NiAs-type titanium monosulphide, Gd incorporated on the Ti sublattice (Gd_Ti), sublattice concentration 1/18; PBEsol+SOC; electronic DOS in a window of about ±0.4 eV centered on the Fermi energy: 0.611 states/eV per atom; total magnetic moment per cell: 6.995 μ_B; maximum atom-resolved spin moment: 6.717 μ_B; max. abs. orbital moment on a single atom: 0.022 μ_B
barium ruthenium iridium arsenide BaRuIrAs2 (space group I-4m2), (100) facet, film 8.2 angstroms in thickness; HSE; electronic DOS in a window of about ±0.2 eV centered on the Fermi energy: 0.357 states/eV per atom
γ-YPS; DD-r2SCANH; theoretical maximum bandgap in the neighbourhood of the Fermi energy: 8.458 eV; theoretical energy separation between the highest filled and lowest empty states: 8.458 eV
θ-MnN (space group I4/mmm), Zn substituting for Mn, 1 in 16; r²SCAN; electronic DOS in a window of about ±0.4 eV centered on the Fermi energy: 0.285 states/eV per atom; degree of spin polarisation around E_F: 1.92 %; total magnetic moment per cell: 4.292 μ_B; maximum atom-resolved spin moment: 3.494 μ_B
Au2CuIn (space group I-4m2), Hg substituting for In, 1 in 9; BEEF-vdW (remark: doubtful: it includes the strain energy of another functional's geometry); substitutional energy: 0.75 eV
magnesium cadmium telluride MgCd7Te8 (space group Fmm2), Sb incorporated on the Te sublattice (Sb_Te) (site 1 of 4), sublattice concentration 1/24; r²SCAN; substitutional energy: 1.85 eV
intermetallic Ta4Nb5(100) (space group I4/mmm), film 4.9 angstroms in thickness; r²SCAN (remark: doubtful); electronic DOS in a window of about ±0.2 eV centered on the Fermi energy: 0.634 states/eV per atom
lanthanum nickel copper germanide La2NiCuGe2 (space group P-6m2), Lu incorporated on the La sublattice (Lu_La), sublattice concentration 1/8; SOGGA (remark: doubtful: it includes the strain energy of another functional's geometry); substitutional energy: 0.16 eV
lanthanum platinum germanide LaPtGe2 (space group Cmcm), (001) facet, film 8.8 angstroms in thickness; r²SCAN; electronic DOS in a window of about ±0.2 eV centered on the Fermi energy: 0.444 states/eV per atom
orthorhombic AgCNS; HSE; theoretical maximum bandgap in the neighbourhood of the Fermi energy: 3.427 eV; theoretical energy separation between the highest filled and lowest empty states: 3.427 eV [measured: AgCNS (C2/c): band gap = 3.4 eV (powder, nanostructure, diffuse reflectance)]
barium gold zinc silicide BaAuZn2Si (space group I4mm), (100) facet, film 8.8 angstroms in thickness; DFT-LDA (remark: doubtful: it includes the strain energy of another functional's geometry); surface energy: 0.98 J m-2
Sr2ScO3F (space group P4/nmm), neutral Sr vacancy (V_Sr) (22-fold site), 28 atoms per supercell; DD-RSH-CAM (remark: doubtful); theoretical maximum bandgap in the neighbourhood of the Fermi energy: 3.629 eV [measured: undoped Sr2ScO3F (K2MgF4-type layered perovskite, I4/mmm): band gap = 5.38 eV (powder, diffuse reflectance spectroscopy)]
intermetallic Ti2NbCo6Pt3 (space group Pm), Ni incorporated on the Pt sublattice (Ni_Pt) (next to 8 Co, 2 Nb and 2 Ti), sublattice concentration 1/6; r²SCAN; a-axis lattice constant: 5.246 Å; cell length b: 3.700 Å; c-axis length: 8.344 Å; average distance from the dopant site to its 12 nearest neighbors: 2.578 Å; volume change per atom: 0.747 %
silver cadmium aluminum selenide AgCd2AlSe4 (space group I-42m), (100) facet, film 15.0 angstroms in thickness; r²SCAN; electron affinity χ: 4.95 eV
intermetallic AgCuIn2Bi2 (space group F222); r²SCAN; electronic DOS in a window of about ±0.4 eV centered on the Fermi energy: 0.366 states/eV per atom
hafnium vanadium carbide Hf3VC4 (space group Pm-3m), neutral vanadium vacancy (Vac_V), 32 atoms per supercell; PBEsol+DMFT; max. long-lived d moment (PM state): 0.084 μ_B; largest instantaneous d-shell magnetic moment: 1.686 μ_B
La6CN2 (space group P-1); HISS; electronic DOS in a window of about ±0.2 eV centered on the Fermi energy: 0.742 states/eV per atom
indium aluminum arsenide In3AlAs4 (space group Amm2), neutral In-on-Al antisite defect (In_Al), 32 atoms per supercell; r²SCAN; average outward breathing displacement of the defect's nearest neighbours: 0.141 Å; greatest distance moved by any host atom: 0.151 Å
Li2BaSiSTe2Se (space group Cm); r²SCAN; polycrystalline longitudinal elastic wave velocity v_l: 3.542 km s⁻¹; isotropic aggregate V_S: 1.958 km s⁻¹; Debye temperature from elastic constants: 215.0 K
V3W2Al (space group P4/mmm); GGA-PBEsol (remark: without LO-TO splitting); top zone-centre optical mode: 354 cm-1
LaTa2N4 (space group Cmcm), Hf substituting for La, 1 in 6; HSE; electronic DOS in a window of about ±0.4 eV centered on the Fermi energy: 0.140 states/eV per atom
potassium trichloride (KCl3) (space group P-1), (001) facet, film 22.8 angstroms in thickness; rSCAN (remark: doubtful: it includes the strain energy of another functional's geometry); surface energy: 0.05 J m-2
gahnite (zinc aluminate), S incorporated on the O sublattice (S_O), sublattice concentration 1/16; DFT-LDA; theoretical maximum bandgap in the neighbourhood of the Fermi energy: 2.817 eV; theoretical energy separation between the highest filled and lowest empty states: 2.817 eV
yttrium palladium gallium germanide Y2Pd4Ga3Ge (space group P-4m2), neutral Pd vacancy (V_Pd) (site 2 of 3), 30 atoms per supercell; HSE; electronic DOS in a window of about ±0.4 eV centered on the Fermi energy: 0.394 states/eV per atom
intermetallic Sc5Sn3 (space group P63/mcm); OFR2; electronic DOS in a window of about ±0.4 eV centered on the Fermi energy: 0.717 states/eV per atom
intermetallic Ca6Au5Cu (space group C2/m), neutral Cu-on-Au antisite defect (Cu_Au) (site 3 of 3), 36 atoms per supercell; GGA-PBEsol; electronic DOS in a window of about ±0.4 eV centered on the Fermi energy: 0.636 states/eV per atom
barium scandium oxide Ba2Sc2O5 (space group Pbam), S incorporated on the O sublattice (S_O) (site 2 of 3), sublattice concentration 1/20; N12-SX; theoretical maximum bandgap in the neighbourhood of the Fermi energy: 3.729 eV; theoretical energy separation between the highest filled and lowest empty states: 3.729 eV
NiAs-type CoSb (space group P63/mmc), (11-20) surface, 3.8 Å film; DFT-LDA; work function Φ: 4.76 eV
KLuO2 (space group R-3m), (11-20) surface, 10.1 Å film; r2SCAN+D3(BJ)-ATM; E_vac − E_VBM: 3.72 eV
Ag2HgGeSSe3(010) (space group Cm), film 16.6 angstroms in thickness; HISS; electron affinity χ: 4.99 eV
intermetallic La5Ag4Cu(110) (space group P4/mmm), film 10.4 angstroms in thickness; HISS; electronic DOS in a window of about ±0.2 eV centered on the Fermi energy: 0.805 states/eV per atom
rhombohedral LaCuO3, Cl incorporated on the O sublattice (Cl_O), sublattice concentration 1/24; HSE (remark: doubtful: the cells may differ in a second way, such as a distortion that only some of them made, so their differences needn't come from the stated change); substitutional energy: -0.29 eV